Task: estimate the r2SCANh result for rhombohedral CdS$_2$O$_6$ (No. 148).
Answer: magnetic moment per atom 0.00 μ_B/atom

Task: estimate the PBE result for Nd4Te3S4 (C2/m).
Answer: crystallographic density D$_x$ 5.31 g/cm^3 and formation energy with respect to competing phases 13 meV atom⁻¹

Q: What does r2SCAN+rVV10 give for 1T-FeCl$_2$ (No. 164)?
A: The ΔE$_f$ is -1.15 eV per atom.
Measurements on FeCl2 (R-3m) find a formation enthalpy of -341.8 kJ/mol, or -1.181 eV/atom (298 K, review of thermochemical data).

Q: What does HSE06 give for monoclinic Bi$_2$AuO$_4$I (No. 12)?
A: The calculated smallest direct gap is 2.55 eV.

Q: What does HSE06 give for NaTlSe3 (Cmc21)?
A: The calculated smallest direct gap is 0.78 eV.

Q: What does r2SCAN give for triclinic OsGe$_4$P$_4$ (No. 1)?
A: The average volume per atom is 18.2 Å3/atom.

Task: estimate the PBE result for oP10-CrB$_4$.
Answer: magnetic moment per atom 0.00 μ_B/atom

Q: What does PBE give for NdCuZnP2 (P2/m)?
A: The crystallographic density D$_x$ is 5.91 g/cm^3 and the density of states at the Fermi energy is 0.07 per eV per atom.

Q: What does r2SCAN+U give for monoclinic KMo$_2$F$_7$ (No. 5)?
A: The magnetic moment per atom is 0.00 μ_B/atom.

Task: estimate the r2SCAN result for trigonal Ba$_2$Fe$_2$Al$_2$H$_{13}$ (No. 156).
Answer: calculated smallest direct gap 1.05 eV

Task: estimate the r2SCAN+D4 result for orthorhombic CH$_2$I$_2$ (No. 42).
Answer: ΔE$_f$ 0.07 eV per atom

Task: estimate the r2SCAN+U result for monoclinic RbKCoO$_3$ (No. 11).
Answer: average volume per atom 18.9 Å3/atom

Q: What does PBE give for cubic Zr$_4$Ir$_7$Ge$_6$ (No. 229)?
A: The average volume per atom is 16.4 Å3/atom.

Q: What does PBE give for CaNH (Cmcm)?
A: The magnetic moment per atom is 0.00 μ_B/atom.

Q: What does r2SCAN+U give for tetragonal LiCo$_2$AlO$_4$ (No. 111)?
A: The largest atom-resolved magnetic moment is 2.46 Bohr magnetons, the μ$_{0M}$ is 0.00 T and the ferromagnetic stabilization energy relative to the lowest competing magnetic order is -48 meV per magnetic atom.

Task: estimate the PBE result for tetragonal Ba$_2$CaReO$_6$.
Answer: ΔE$_f$ -2.53 eV per atom

Task: estimate the r2SCAN+U result for Li2CoAlO4 (C2/m).
Answer: magnetic moment per atom 0.00 μ_B/atom

Task: estimate the PBE result for orthorhombic BaTm$_2$NiO$_5$ (No. 71) (remark: 4f moments left out).
Answer: magnetic moment per atom 0.00 μ_B/atom

Task: estimate the PBE result for Ba2ThS6 (P42/nmc).
Answer: magnetic moment per atom 0.00 μ_B/atom

Task: estimate the r2SCAN+rVV10 result for rhombohedral Fe$_3$TiO$_6$ (No. 146).
Answer: crystallographic density D$_x$ 5.14 g/cm^3, formation energy with respect to competing phases 27 meV atom⁻¹, cohesive energy 5.84 eV per atom and density of states at the Fermi energy 0.15 per eV per atom

Task: estimate the PBE result for Na2CrO4-type LiCoPO$_4$.
Answer: largest atom-resolved magnetic moment 2.48 Bohr magnetons, μ$_{0M}$ 0.00 T and ferromagnetic stabilization energy relative to the lowest competing magnetic order -13 meV per magnetic atom
When LiCoPO4 (Pnma) is measured, the ordered moment is 3.54 μB (for Co, at a low temperature, by neutron diffraction, on a single crystal). When LiCoPO4 (olivine, orthorhombic, Pnma) is measured, the saturation moment per atom is 0.5143 μB (along b, pulsed-field magnetization).

Q: What does r2SCAN give for tetragonal NaCrOS (No. 109)?
A: The calculated electronic band gap is 1.70 eV.

Task: estimate the r2SCAN+U+rVV10 result for Rb2CoCl5 (P4/mmm).
Answer: crystallographic density D$_x$ 2.96 g/cm^3 and formation energy with respect to competing phases 50 meV atom⁻¹

Q: What does r2SCAN give for tetragonal SrLa$_2$Se$_4$ (No. 122)?
A: The magnetic moment per atom is 0.00 μ_B/atom.

Task: estimate the rev-vdW-DF2 result for rhombohedral NCl$_5$ (No. 160).
Answer: magnetic moment per atom 0.00 μ_B/atom

Q: What does r2SCAN+U fit to orders give for tetragonal CsFeO$_2$ (No. 122)?
A: The magnon bandwidth W from a fit to the energies of magnetic configurations is 139 meV, the Weiss constant from a fit to ordered spin states is -1461 K, the magnon velocity from energy mapping is 44.4 km s⁻¹ and the Néel temperature in the mean-field approximation from a fit to the energies of magnetic configurations is 1358 K.

Q: What does HSE06 give for tetragonal AlOCl (No. 87)?
A: The calculated smallest direct gap is 5.96 eV.

Task: estimate the r2SCAN+D4 result for tetragonal ordered AuBr$_{0.5}$Cl$_{0.5}$ (No. 109).
Answer: magnetic moment per atom 0.00 μ_B/atom

Q: What does r2SCANh give for tetragonal Rb$_4$TeO$_5$ (No. 79)?
A: The average volume per atom is 20.3 Å3/atom.

Task: estimate the r2SCAN+U result for MgMnO2 (C2/m).
Answer: average volume per atom 10.2 Å3/atom

Task: estimate the PBE result for tetragonal HfTa$_2$V$_6$ (No. 141).
Answer: calculated electronic band gap 0.00 eV

Q: What does r2SCAN give for orthorhombic KMn$_4$AsSe$_3$ (No. 38)?
A: The magnetization μ_0M (r2SCAN) is 0.00 T.